DFT results

Crystal, Symmetry, System, Method, Result, lab value
monoclinic Co7CuTa4, C2/m, (100)-plane biaxial strain: -0.5%, PBEsol, volume 12.3 Å³/atom, -
hexagonal MoS4Ti, P-6m2, at p = 2 GPa, GFN1-xTB (tight binding), volume 17.0 Å³/atom, -
cubic C3GeNb4, P-43m, -, WC, density of states within about 0.2 eV of the Fermi level 0.469 states/eV per atom, -
tetragonal ordered Hf0.5Zr0.5GeO4, I-4, uniaxial [001] strain of -3%, MACE-MPA-0 (machine-learned potential), volume 10.6 Å³/atom, -
tetragonal CaMn2Pb2, I4/mmm, ferromagnetic (100) sheets with alternating magnetization, r2SCAN+rVV10, density of states within about 0.4 eV of the Fermi level 0.528 states/eV per atom; largest spin moment on one atom 4.026 μB, -
L12 AlPt3, -, -, LDA, density of states within about 0.2 eV of the Fermi level 0.656 states/eV per atom; mean Fermi velocity 3.866 10⁵ m/s, -
trigonal GeSeSn2Te2, P3m1, [1-100]–[0001] shear strain: +4.5%, PBE0@PBE, calculated smallest direct gap 0.991 eV, -
Ba2CeWS6, P4/mmm, -, SevenNet-0 (machine-learned potential), energy of formation -1.38 eV/atom, -
trigonal ordered Hg0.25Zn0.75S0.875Se0.125, P3m1, (11-20)-plane biaxial strain: -2%, PBE+U, calculated smallest direct gap 0.887 eV, -
rhombohedral Ga2SeTe2, R-3m, -, PBE, calculated band gap 0.00 eV, "Ga2SeTe2 (defect zincblende, vacancies without long-range order, F-43m): band gap = 1.27 eV (optical transmission and reflectance)"
orthorhombic CoFe3NiPd, Amm2, -, PBE, calculated band gap 0.00 eV, -
trigonal ordered Mg0.125Cd0.25Zn0.625S, P3m1, -, PBE, volume 21.9 Å³/atom, -